DFT results

Calculations on TiIn4N5 [I-4m2] with vdW-DF yield a calculated band gap of 0.00 eV.
With r²SCAN0, we obtain for ordered GaSe0.5S0.5 [Cm] a calculated smallest direct gap of 3.551 eV.
Calculations on xenotime-type GdAsO4 ([110]–[001] shear strain: +3.38%) with PBEsol yield a largest spin moment on one atom of 6.879 μB, an energy relative to the unstrained cell of 2.629 meV/atom and a shear stress of 1.852 GPa.
Calculations on BiSF [P3m1] with vdW-DF-cx (remark: without LO-TO splitting) yield a highest zone-center phonon frequency of 296 cm-1.
With GFN1-xTB (tight binding), we obtain for InGa3PAs3 [R3m] a lowest optical phonon at the zone centre (negative if imaginary) of 29.53 cm⁻¹.
With r2SCAN, we obtain for Pt2RhZn [Pmm2] a formation energy of -0.23 eV/atom.
With r²SCAN+D4, we obtain for NaBiS2 [R-3m] a lowest optical phonon at the zone centre (negative if imaginary) of -81.73 cm⁻¹, a mean electronic relative permittivity of 6.569, a long-wavelength refractive index (mean over directions) of 2.563 and a birefringence (extraordinary less ordinary index) of -0.836.
With WC, we obtain for InAl5As3P3 [P3m1] a mean electron effective mass of 0.33 m_e.
Calculations on ordered Si0.5Ge0.5 [P-6m2] with GFN1-xTB (tight binding) yield a volume of 23.2 Å³/atom.
With PET-MAD-S 1.6 (machine-learned potential), we obtain for La2GeCN4F2 [C2/m] a bulk modulus of 54 GPa.
With PET-OMat-S (machine-learned potential), we obtain for La2CuSiAl6 [P4mm] a formation energy of -0.44 eV/atom.
Calculations on ScInW2N6 [Pm] (-2% biaxial strain in the (100) plane) with SevenNet-0 (machine-learned potential) (remark: without LO-TO splitting) yield a highest zone-center phonon frequency of 840 cm-1.
Calculations on Sr4PbTe5 [I4/m] with HISS yield a calculated band gap of 2.50 eV.
With HSE12s, we obtain for Pt3Pd6Tl2Cd [C2/m] a volume of 16.3 Å³/atom.
With HSE06, we obtain for Pb2MgSnTe4 [R-3m] a volume of 31.9 Å³/atom.
Calculations on ZrPtSe2Te2 [P3m1] (-0.75% uniaxial strain along [11-20]) with rVV10 yield a lowest optical phonon at the zone centre (negative if imaginary) of 27.15 cm⁻¹.
With HSE03, we obtain for Pd3Cu [Pmmm] a density of states within about 0.2 eV of the Fermi level of 0.926 states/eV per atom and a mean Fermi velocity of 3.352 10⁵ m/s.
Calculations on Y2C [P-3m1] with r2SCAN yield a lattice constant a of 3.598 Å, a lattice constant c of 6.245 Å, a density of 4.503 g/cm³ and a mean distance to the nearest neighbour of 2.477 Å.
With MS-B86bl, we obtain for Ga4As3N [P-43m] a calculated band gap of 0.00 eV.
With HISS, we obtain for ordered Mg0.5Zn0.5SnAs2 [I-4] a volume of 26.1 Å³/atom.
With rVV10, we obtain for K2ThBr6 [P-31m] (-2% axial strain in the [11-20] direction) (remark: without LO-TO splitting) a highest zone-center phonon frequency of 170 cm-1.
Calculations on HfTaNbIr [F-43m] with SevenNet-l3i5 (machine-learned potential) yield a longitudinal speed of sound in a polycrystal of 4.108 km/s, a transverse speed of sound in a polycrystal of 1.492 km/s and an elastic Debye temperature of 193.8 K.
With DD-r²SCANH, we obtain for orthorhombic GeSe ((001) plane strained biaxially by -0.5%) a calculated band gap of 1.42 eV. In experiments on unstrained GeSe (Pnma), the band gap is 1.2 eV (optical).
With r²SCAN+D3(BJ), we obtain for ordered Zn0.5Cd0.5AlCl4 [P1] (remark: doubtful) a hole mass (harmonic mean over directions) of 3.085 m_e.
Calculations on MoPt3 [Pmmn] ((100) plane strained biaxially by +1.6%) with HSE06 yield an energy relative to the unstrained cell of 12.09 meV/atom and a mean in-plane stress, positive in tension of 7.675 GPa.
With PBEsol+SOC, we obtain for Co2NiIn2 [R3m] a density of states within about 0.2 eV of the Fermi level of 1.310 states/eV per atom, a largest spin moment on one atom of 1.516 μB and a largest orbital moment on one atom, in size of 0.115 μB.
Calculations on ordered SrGaAlTe2.5S1.5 [P1] with WC yield a formation energy of -0.95 eV/atom.
Calculations on Y3ZrSn2 [P-4m2] with PBEsol yield a density of states within about 0.2 eV of the Fermi level of 0.822 states/eV per atom.
Calculations on Li2LaAlO4 [I-42m] ((110) plane strained biaxially by +1.6%) with HSE06 yield a calculated band gap of 6.50 eV.
Calculations on ordered ZnS0.25Se0.25Te0.5 [Pmm2] with HSE06 yield a calculated band gap of 0.00 eV.
With HSE06, we obtain for ordered BaZr0.5Ti0.5N2 [I-4] a calculated band gap of 3.04 eV.
Calculations on TiPt6Pd [P4/mmm] ((001) plane strained biaxially by +1%) with EAM (force field) yield a volume of 15.3 Å³/atom.